r2SCAN+rVV10 run on V2CrRh5 (Amm2), Amm2-ordered, unlike-pair fraction 50% finished: cell volume per atom = 13.1 A^3/atom
r2SCAN meta-GGA run on PtI2Br (C2/c), -2% biaxial strain parallel to (001) finished: cell volume per atom = 32.3 A^3/atom
DFT (PBEsol) run on Zn5CdSiO8 (Immm) finished: cell volume per atom = 10.6 A^3/atom
r2SCAN meta-GGA run on PbMg2Se2Te (Immm) finished: cell volume per atom = 25.9 A^3/atom
r2SCAN+D3(BJ) run on C14H12N2O4 (P-1), -0.8% biaxial strain in the (001) plane finished: cell volume per atom = 9.1 A^3/atom [expt.: unstrained C14H12N2O4 (P-1): volume = 9.58 Å³/atom (150 K, diffraction)]
r2SCAN+D3(BJ) run on CuO2F (C222_1), -1% biaxial strain parallel to (001) finished: cell volume per atom = 10.1 A^3/atom
MACE-MPA-0 (machine-learned potential) run on cesium copper tribromide (I4/mmm), [001] axis strained uniaxially by +1.6% finished: cell volume per atom = 33.4 A^3/atom [expt.: unstrained CsCuBr3 (C2221): volume = 30.98 Å³/atom (diffraction)]
HSE06 hybrid DFT run on Ta3Co7NiAl (P3m1) (remark: doubtful) finished: cell volume per atom = 13.2 A^3/atom